Calculations on Cd2SnGeP4 (I-4) with r²SCAN yield an electronic permittivity by r2SCAN of 10.65.
With r²SCAN, we obtain for SnCd3Li3 (P6_3/m) an energy of formation of -0.3 eV per atom.
Calculations on ScFeGe (P-62m) with r²SCAN yield a surface energy of the lowest termination of the easiest face of 1.52 J/m² and a work function of the lowest termination of the easiest face of 3.37 eV.
Calculations on DyCu7Al5 (Imm2) with r²SCAN yield a shear modulus of 57 GPa and a Young's modulus of 147 GPa.
With a fit to the RPA's screening (on r2SCAN's bands), we obtain for Ga2AlAsSe3 (P1) an inverse range of the screening of 1.19 Å⁻¹.
Calculations on a tetragonal barium titanate(210) slab (P4mm) (against: Si) with HSE06, as a correction to r2SCAN+rVV10 yield an ionisation energy by HSE06 of 5.97 eV and an electron affinity by HSE06 of 2.66 eV. As measured, BaTiO3 (P4mm) has an electron affinity of 3.82 eV.
With r2SCAN+rVV10, we obtain for InSb3Se6 (P2_1/m) a shear modulus of 17 GPa and a Young's modulus of 42 GPa.
With r2SCAN+rVV10, we obtain for PdCs2S8 (I4_1/acd) a density of 3.40 g/cm³ and a cohesive energy of 3.34 eV/atom.
With r²SCAN, we obtain for CdLi4O3 (R-3m) a Fröhlich coupling α of the electrons of 2.16, a binding of the electrons' large polaron of 157.2 meV, a mass of the electrons' large polaron of 0.940 mₑ, a Fröhlich coupling α of the holes of 3.97, a binding of the holes' large polaron of 300.5 meV and an electronic permittivity behind the polarons of 3.42.
Calculations on Ir2GaO6 (P321) with r²SCAN yield an energy of formation of -1.1 eV per atom.
With r2SCAN+U, we obtain for Ni3Tl2F8 (R-3m) an energy of formation of -2.2 eV per atom.
Calculations on Zn3Sr2O5 (Immm) with HSE06 with spin-orbit coupling where it matters, over all directions yield a mean electron mass of 0.35 electron masses.
With r²SCAN, we obtain for a Pt3Rh13(122) slab (Amm2) a surface energy of 2.4 J/m².
Calculations on Vac_Te (q = 0) in SnSbTe3 (P2_1/m) with r2SCAN+rVV10 yield a change of the net moment by a vacancy of 0.00 μB.
With r²SCAN, we obtain for a V3Tm2Ge4(010) slab (Pnma) an adsorption energy of whole NH3 in r2SCAN of -1.21 eV.
With r²SCAN, we obtain for an In2ZnPt2(0001) slab (P-3m1) a surface energy of 1.0 J/m².
Calculations on interstitial O in CoMn2O4 (I41/amd) with r2SCAN+U yield a binding energy of one added O atom of -1.70 eV, a volume that one added O atom takes up of 9.7 Å³, a change of the cell's net moment with one O atom added of 0.00 μB and a size of the change of volume on adding one O atom of 9.73 Å³.
With r2SCAN+rVV10, we obtain for Ge2Cl3F (P-1) a volume of 25 Å³ per atom.
Calculations on the (10-11) surface of Ba24Zr5RuO36 (P-3) with r²SCAN yield a surface energy of 0.8 J/m².
Calculations on Mg4O5H2 (P-3m1) with a hybrid's calculation of manganese's light (HSE06 ΔSCF on r2SCAN+U's structure, scaled to measurement) yield an energy of Mn²⁺'s emission of 1.697 eV.
Calculations on β-Sn (I41/amd) with HSE06 yield a net moment of 0.0 μB per atom.
With r²SCAN, we obtain for gadolinium pyrosilicate (P-1) an elongation of the equilibrium shape of 1.508, a flatness of the equilibrium shape of 1.04, a share of the equilibrium shape on its main form of face of 31 %, a mean surface energy of the equilibrium shape of 1.11 J/m², a formation energy of a 5 nm particle of -3.326 eV per atom and a sphericity of the equilibrium shape of 0.87.
With r2SCAN, against HSE06's band edges, we obtain for S_i in barium tetragermanate-type BaSi4O9 (P321) a defect's donor level, below the conduction-band bottom of 4.10 eV, a defect's acceptor level, above the valence-band top of 4.14 eV and a defect's deepest level, from the nearer band edge of 2.36 eV.
With r²SCAN, we obtain for In4CuAc (Cmcm) a volume of 25 Å³ per atom.
With r2SCAN+rVV10, we obtain for RhIn24As7Se24 (P1) (without spin polarization) a density of 5.53 g/cm³ and a cohesive energy of 3.33 eV/atom.
With r²SCAN, we obtain for InCu4Sc (F-43m) an energy of formation of -0.3 eV per atom.
Calculations on Ba24Pt3HfTi20O72 (P3m1) with HSE06 yield a theoretical band gap of 3.5 eV.
Calculations on interstitial Ni in InAlO2 (R-3m) with PBEsol yield a volume that one added Ni atom takes up of 18.1 Å³ and a change of the cell's net moment with one Ni atom added of 0.00 μB.
With r²SCAN, we obtain for Ni6Nb7 μ phase (remark: the magnetic order is undecided) a net moment of 0.1 μB per atom.
With HSE06, we obtain for Pa3LiO8 (Pm-3m) a theoretical least direct gap of 4.35 eV, a density of 9.27 g/cm³ and an energy above competing phases of -28 meV/atom.
Calculations on an AlZnON(110) slab (Pmc2_1) with r²SCAN yield a surface energy of 1.8 J/m².
With r²SCAN, we obtain for a FeMo5Ta6(123) slab (Immm) a surface energy of 2.9 J/m².